Calculated properties

Calculations on PbSi5 in Imm2 with PET-OMAD-S (machine-learned potential) yield an atomic volume of 22.6 A^3/atom.
With HSE, we obtain for CdMg₂Zn₂Se₅ in R3m an atomic volume of 25.6 A^3/atom.
Calculations on NbAsS in Immm with BEEF-vdW yield an atomic volume of 17.9 A^3/atom.
With PET-OMAD-S (machine-learned potential), we obtain for SnGe₅C₂ in R3m an atomic volume of 18.4 A^3/atom.
With r²SCAN+SOC, we obtain for ZrZn₅ in P2/m an atomic volume of 15.6 A^3/atom.
Calculations on CoAl₃ in Cmcm with EAM (force field) yield an atomic volume of 15.2 A^3/atom.
Calculations on Ca₂PdAl₃ in R-3m with TM yield an atomic volume of 19.8 A^3/atom.
Calculations on CsRbV₂N₄ in F-43m (+1% [110] uniaxial strain) with HSE yield an atomic volume of 17.5 A^3/atom.
When unstrained VPt (P4/mmm) is measured, the volume is 14.08 Å³/atom (diffraction). Calculations on B19 VPt (-0.8% [010] uniaxial strain) with r²SCAN yield an atomic volume of 13.9 A^3/atom.
With SevenNet-l3i5 (machine-learned potential), we obtain for SrTiSi₂O₇ in Cmcm (+1.5% [001] uniaxial strain) an atomic volume of 13.0 A^3/atom.
Calculations on Ba₃OS₂ in P-3m1 with r²SCAN yield an atomic volume of 28.6 A^3/atom.
Measurements on BP (F-43m) find a volume of 11.68 Å³/atom (diffraction). With LDA, we obtain for wurtzite boron phosphide an atomic volume of 11.3 A^3/atom.
With r²SCAN+SOC, we obtain for HfTiC in Pmn2₁ an atomic volume of 14.7 A^3/atom.
Calculations on strontium disulfide in I4/mcm (P = 4.5 GPa) with GGA-PBEsol yield an atomic volume of 21.5 A^3/atom.
Calculations on TaW₄N₅ in Amm2 with r²SCAN yield an atomic volume of 10.3 A^3/atom.
Calculations on WMo₃S₈ in P-6m2 with LDA yield an atomic volume of 17.1 A^3/atom.
With SevenNet-0+D3(BJ) (machine-learned potential), we obtain for LuSc₃S₄F₄ in I4mm (+2.25% isotropic strain within the (110) plane) an atomic volume of 14.4 A^3/atom.
Calculations on ZrTaAs2 in P-6m2 with r²SCAN+rVV10 yield an atomic volume of 19.1 A^3/atom.
Calculations on Ba₂Ag in I4/mmm with BEEF-vdW yield an atomic volume of 44.6 A^3/atom.
With PET-OMAD-S (machine-learned potential), we obtain for Sn4Ge3Si3 in R3m an atomic volume of 26.3 A^3/atom.
Experimentally, KGaO2 (Pbca) has a volume of 15.07 Å³/atom (diffraction). Calculations on KGaO2 in I-42d with GGA-PBEsol yield an atomic volume of 15.0 A^3/atom.
Experiment gives Fe3Ga (Pm-3m) a volume of 12.67 Å³/atom (diffraction). Calculations on L12 Fe₃Ga in Pm-3m with r²SCAN yield an atomic volume of 12.1 A^3/atom.
Calculations on Ag₂Te₂S in C2/m with N12 yield an atomic volume of 26.7 A^3/atom.
Calculations on Hf₃Rh₆Zn₂Ga in Immm (P = 15 GPa) with HSE yield an atomic volume of 14.2 A^3/atom.